Simulation summary

Al3 Zn4 (space group P6₃/m, no. 176) by r2SCAN => energy of formation 0.08 eV/atom
Ga2 La3 Rh4 (010) (space group C2/m, no. 12), 6.3 Å slab by HSE06 => work function 3.04 eV
Bi2 Ga2 Ge2 S1 Se1 (space group Pm, no. 6) by r²SCAN+D3(BJ) => energy of mixing from GeGaBiSe and GeGaBiS in the P3m1 structure -0.942 meV/atom
BaRh2Zn (space group R3m), (11-20) surface, 4.4 Å film by HSE06 (remark: doubtful: it includes the strain energy of another functional's geometry) => surface energy 1.06 J/m2
H1 S2 Ta1 (space group R3m, no. 160), V_{S}[0] center (site 2 of 2), 28 atoms per supercell, pure elements as reference by MS-B86bl (remark: doubtful: it includes the strain energy of another functional's geometry) => defect formation energy 2.30 eV
Ag1 In2 Zr1 (space group P4/mmm, no. 123) by SOGGA => density of states within about 0.4 eV of the Fermi level 0.405 states/eV per atom
Ca1 Co4 P2 (space group P4₂/mnm, no. 136), Zr_{Ca} center, 1 of 4 replaced by TM => density of states within about 0.4 eV of the Fermi level 0.966 states/eV per atom
Be2 Mg1 S3 (010) (space group Cc, no. 9), 10.9 Å slab by PBEsol+D3(BJ) => electron affinity 2.86 eV
bismuth telluride (space group Pnma, no. 62) by rVV10 => volume 36.4 Å³/atom; vs expt.: Bi2Te3 (R-3m): volume = 33.95 Å³/atom (diffraction)
Ge1 Nb1 Pd1 (space group P-62m, no. 189), V_{Nb}[0] center, calculated in a cell of 27 atoms by SCAN => density of states within about 0.4 eV of the Fermi level 0.593 states/eV per atom
Ge1 Ni1 Pt5 Si2 (space group Cm, no. 8), V_{Pt}[0] center (11-fold site), calculated in a cell of 27 atoms by MS-PBEl => density of states within about 0.4 eV of the Fermi level 0.261 states/eV per atom
Al4 Mo9 Nb3 (space group P-4m2, no. 115), V_{Mo}[0] center (site 3 of 3), calculated in a cell of 32 atoms by r2SCAN => mean outward shift of the defect site's first shell of neighbours -0.001 Å, largest shift of a host atom 0.160 Å
Se10 Ti4 Zr1 (space group P-3m1, no. 164) by rMS-RPBEl => density of states within about 0.4 eV of the Fermi level 0.291 states/eV per atom
Ni4 Pd1 (100) (space group C2/m, no. 12), 7.2 Å slab by rMS-RPBEl => computed band gap 0.00 eV
Mg2RhNiSb2 (space group Ibam), (010) surface, 12.4 Å film by PBEsol => work function 3.81 eV
Pb3 S1 Te3 Zn1 (110) (space group Amm2, no. 38), 10.3 Å slab by HSE06 => mean distance to the nearest neighbour 2.686 Å, distance between the film's outermost nuclei 10.18 Å, shortest distance between two atoms 2.558 Å
Ga1 Hf2 Ni2 Sb1 (space group I-42d, no. 122) by PBEsol => hole mass (harmonic mean over directions) 0.589 m_e
Al1 Fe6 Ga1 Ni8 (space group Cmmm, no. 65) by PBEsol => density 8.523 g/cm³, mean distance to the nearest neighbour 2.468 Å, lattice constant a 5.001 Å, lattice constant b 14.04 Å, lattice constant c 5.002 Å, mean distance from Ga to its 12 nearest neighbours 2.503 Å
Ba2 Pt3 (space group C2/c, no. 15), V_{Pt}[0] center (site 1 of 2), calculated in a cell of 30 atoms by r2SCAN => density of states within about 0.4 eV of the Fermi level 0.334 states/eV per atom
Ni1 Sc1 Sn1 (100) (space group Pnma, no. 62), 13.2 Å slab by HSE06 (remark: doubtful: it includes the strain energy of another functional's geometry) => surface energy 1.66 J/m2
Sn2PtS6 (space group C2/m), sheet, 2 layers by optB88-vdW => ionization energy 6.39 eV
HgSe (space group Pmmn), (100) surface, 10.8 Å film by r2SCAN => ionization energy 5.68 eV; vs expt.: HgSe (F-43m): ionisation energy = 5.8 eV (photoelectric threshold)
Ni5 Si1 (space group Pmmn, no. 59) by HSE06 (remark: doubtful: it includes the strain energy of another functional's geometry) => energy of formation -0.29 eV/atom
Pt4Cu5Al (space group P-1) by r²SCAN+SOC => density of states within about 0.2 eV of the Fermi level 0.335 states/eV per atom
Ge3Se2Te (space group P21/m), (010) surface, 10.1 Å film by HSE06 => electron affinity 4.18 eV
Y2NiAs2 (space group P63/mmc), Sc substituting for Y, 1 in 12 by MS1 => density of states within about 0.4 eV of the Fermi level 0.276 states/eV per atom
Cd1 F1 H1 O1 (space group Pmn2₁, no. 31) by HSE06 => energy of formation -1.59 eV/atom
Co3 Fe1 Sc2, (10-10)-cut slab, about 8 Å thick, orientation given in the ordered crystal's axes, with niobium in place of the outermost scandium by r2SCAN => net moment 0.90 μB/atom
Al2 Cu3 Hf2 Ni1 (space group P3m1, no. 156) by r²SCAN+SOC => density of states within about 0.4 eV of the Fermi level 0.396 states/eV per atom
VNb4O12 (space group P1), Mo substituting for Nb (site 2 of 4), 1 in 8 by r2SCAN (remark: doubtful: the cell isn't fully relaxed) => substitution energy 3.18 eV
CoBr2 (space group P-3m1) by LDA => largest spin moment on one atom 2.401 μB; vs expt.: ordered moment = 2.8 μB (hexagonal, for Co, neutron diffraction)
β-nickel monoaluminide, Mo_{Ni} center, 1 of 16 replaced by GAM => density of states within about 0.4 eV of the Fermi level 0.508 states/eV per atom